Computed values

TiMoB4 (P6/mmm), C substituting for B, 1 in 16 by r2SCAN => substitutional energy 2.17 eV
hexagonal NaSrBi(101̄0) surface (P6̄2m), slab thickness = 14.4 Å by r2SCAN => electron affinity 2.41 eV
orthorhombic LaScNi₁₀ (Pmmm), neutral C in an interstitial position (Cᵢ), 24 atoms/cell by PBEsol => average DOS within approximately ±0.4 eV of the Fermi level 1.122 states/eV per atom, spin polarization near the Fermi level -13.37 %, net magnetic moment of the simulation cell (spin only) 2.763 Bohr magnetons, maximum atom-resolved spin moment 0.254 Bohr magnetons
orthorhombic Hg₃ZnSeTe₃ (Pmm2) by r2SCAN => V/N 32.1 Å3/atom
KCuCl₂, thin film exposing the (112̄0) face, ca. 10 Å thick, in the ordered crystal's own setting, outermost K sites occupied by Rb by LDA => electron affinity 2.43 eV
hexagonal Zr₃Ir₂RhAl₃(101̄0) surface (P6̄2m), slab thickness = 18.3 Å by r2SCAN+SOC (remark: doubtful: it includes the strain energy of another functional's geometry) => surface energy γ 2.22 J m-2
monoclinic ordered RuGe₀.₅Si₀.₅ (P2₁) by PBEsol => lowest zone-center optical phonon frequency (negative if imaginary) 136.2 cm^-1
monoclinic AsOF (P2₁/c), Ge on the As site (GeAs), on 1 of 8 sublattice sites by HSE06+D3 => a-axis lattice constant 5.155 angstrom, b 4.614 angstrom, lattice parameter c 9.217 angstrom, average nearest-neighbor distance at the 3-coordinate dopant site 1.772 angstrom, ΔV_atom/V_atom 0.176 %
TaVB4 (P6/mmm), (11-20) surface, 6.1 Å film by optB88-vdW (remark: doubtful: it includes the strain energy of another functional's geometry) => surface energy γ 2.91 J m-2
monoclinic V₃Si₄Ge₂ (C2) by PBEsol => V/N 13.1 Å3/atom
Au5Sn4 (I4/m), (101) surface, 11.3 Å film by PBEsol => electron work function 4.49 eV
monoclinic BaNb₂O₆ (barium metaniobate) (C2/m), neutral Nb vacancy (VNb), 27 atoms/cell by r2SCAN+D3(BJ) => theoretical widest band gap in the vicinity of the Fermi level 2.332 eV, theoretical gap between the highest occupied and lowest unoccupied levels 0.000 eV [measured: undoped BaNb2O6 (C2221): band gap 3.77 eV (powder, diffuse reflectance)]